Simulation summary

optB88-vdW gives a two-dimensional crystal of PtInF₆ (C2/m, #12) (layer number N = 1) a cleavage energy of 0.5 J/m².
mBEEF gives TiVPt₆ (P4/mmm, #123) a density of states within about 0.4 eV of the Fermi level of 0.634 states/eV per atom, a spin polarisation near the Fermi level of 42.17 % and a largest spin moment on one atom of 1.872 μB.
BLYP predicts that the (100) surface of HfCrSi (Pnma) (13.3 Å film) (remark: doubtful: it includes the strain energy of another functional's geometry) has a surface energy of 2.2 J/m².
PET-OMat-S (machine-learned potential) predicts that gallium on the cobalt site in hexagonal MnCoGe (P6₃/mmc, #194) (sublattice concentration 1/12) has a substitution energy of 1.3 eV.
HISS gives Ag substituting for Ni (next to 3 Al, 1 Cu, 3 Ni and 4 Ti) in Ti2Ni3CuAl2 (P3m1) (1 in 12) a density of states within about 0.4 eV of the Fermi level of 0.331 states/eV per atom.
PET-OMat-S (machine-learned potential) predicts that tantalum on the niobium site in Ti₂NbZn (P4/mmm, #123) (sublattice concentration 1/8) has a substitution energy of 0.2 eV.
HISS gives Mg₂PN₃ (Cmc2₁, #36) a computed widest gap near the Fermi level of 5.983 eV and a computed gap between filled and empty levels of 5.983 eV. In the lab, it shows a band gap of 5.0 eV (powder, diffuse reflectance).
HSE06 predicts that Mg₅STe₄ (Imm2, #44) has a density of 3.546 g/cm³, a mean distance to the nearest neighbour of 2.661 Å, a lattice constant a of 4.444 Å, a lattice constant b of 22.38 Å, a lattice constant c of 6.252 Å and a mean distance from Te to its 4 nearest neighbours of 2.783 Å.
r2SCAN predicts that zinc on the tin site in Ca₃PtGa₃Sn₂ (P31m, #157) (sublattice concentration 1/6) has a lattice constant a of 7.260 Å, a lattice constant c of 4.380 Å, a mean distance from the doped site to its 9 nearest neighbours of 2.990 Å and a change in volume per atom of -1.214 %.
PET-OMat-S (machine-learned potential) predicts that a neutral lanthanum vacancy (site 1 of 3) in SrLa₃Au₄ (P4/mmm, #123) (32-atom simulation cell, with respect to the elemental phases) has a formation energy of 1.4 eV.
r2SCAN gives a (110)-cut slab of Al₂PAs (thickness: approx. 8 Å) a computed smallest direct gap of 1.892 eV.
SevenNet-0 (machine-learned potential) gives TiNb₂V (F-43m, #216) a volume of 17 Å³ per atom.
HSEsol gives Au₆CuAl₂ (Fmmm, #69) a density of states within about 0.2 eV of the Fermi level of 0.238 states/eV per atom.
r2SCAN gives GaP (P42/mnm) a lattice constant a of 6.652 Å and a lattice constant c of 3.856 Å.
PET-OMat-S (machine-learned potential) gives HfPd6Zn5 (Cmmm) (remark: without LO-TO splitting) a highest zone-center phonon frequency of 186 cm⁻¹.
HSE06 predicts that CeOs2Si2 (I4/mmm) has a density of states within about 0.2 eV of the Fermi level of 0.519 states/eV per atom.